{"compound": "Sn2PtSSe5", "space_group": "Cm", "system": "two-dimensional crystal, layer count 1", "method": "r²SCAN", "remark": "doubtful", "effective mass of electrons [m0]": 0.66}
{"compound": "alpha-quartz SiO2", "space_group": "P3221", "system": "(0001) surface, 9.1 Å film", "method": "vdW-DF-cx", "remark": "doubtful: it includes the strain energy of another functional's geometry", "surface energy γ [J/m²]": 2.47, "expt.": "SiO2 (quartz, P3121): mean surface energy 0.78 J/m² (powder)"}
{"compound": "MgSc2Ga2", "space_group": "P4/mbm", "system": "Pb_Mg center, on 1 of 6 sublattice sites", "method": "PET-MAD-S 1.6 (machine-learned potential)", "substitution energy [eV]": -0.04}
{"compound": "titanium aluminide", "space_group": "P-6m2", "system": "N_i^{0} center, supercell of 36 atoms", "method": "r²SCAN", "maximum host-atom displacement [Å]": 0.069}
{"compound": "orthorhombic nickel germanide", "space_group": "Pnma", "system": "(010) face, thickness t = 5.2 Å", "method": "r²SCAN", "remark": "doubtful: it includes the strain energy of another functional's geometry", "surface energy γ [J/m²]": 1.52}
{"compound": "FePt2Ni3", "space_group": "P4/mmm", "method": "PBEsol", "near-Fermi-level density of states (DOS, window half-width ≈ 0.4 eV) [states/eV per atom]": 1.257, "spin polarization P close to the Fermi level [%]": -41.37, "elastic stiffness c44 [GPa]": 126.8, "max. atomic spin moment m_s [Bohr magnetons]": 2.742}
{"compound": "Ga3AsSb2", "space_group": "I-4m2", "system": "(100) surface, 10.6 Å film", "method": "SCAN", "electron affinity [eV]": 4.13}
{"compound": "ScSbSe2Te", "space_group": "R3m", "system": "sheet, 1 layer", "method": "LDA", "energy of cleavage [J/m²]": 0.46}
{"compound": "InGaAlN3", "space_group": "P3m1", "method": "PET-OMat-S (machine-learned potential)", "formation enthalpy [eV per atom]": -0.56}
{"compound": "Ba2ZrSnO6", "space_group": "P4/mmm", "method": "HSE06@PBE", "theoretical widest gap in the density of states around E_F [eV]": 4.696, "theoretical highest occupied to lowest unoccupied eigenvalue gap [eV]": 4.696, "expt.": "BaZr0.5Sn0.5O3 (alloy, Pm-3m): band gap 4.2 eV (UV-vis diffuse reflectance at room temperature)"}
{"compound": "alpha-LiBi", "system": "(110) face, thickness t = 14.2 Å", "method": "r²SCAN", "⟨d_NN⟩ [Å]": 3.068, "film thickness measured between the outermost atomic centers [Å]": 11.58, "shortest interatomic contact [Å]": 2.996}
{"compound": "In", "space_group": "I-43d", "method": "r²SCAN", "volume [A^3/atom]": 26.5, "expt.": "In (I4/mmm): volume 26.02 Å³/atom (diffraction)"}
{"compound": "TiNbCN", "space_group": "I-4m2", "method": "PBEsol", "formation enthalpy [eV per atom]": -1.23}
{"compound": "Y3Pd4", "space_group": "R-3", "system": "Au substituting for Pd (site 2 of 3), 1 in 16", "method": "r2SCAN+rVV10", "substitution energy [eV]": 0.16}
{"compound": "zinc-blende aluminum phosphide", "method": "PET-MAD-S 1.6 (machine-learned potential)", "formation enthalpy [eV per atom]": -0.74, "expt.": "formation enthalpy -164.4 kJ/mol, or -0.8519 eV/atom (cubic, 298 K)"}
{"compound": "Cd2Al3GaSe8", "space_group": "C2", "method": "LDA", "effective mass of electrons [m0]": 0.16}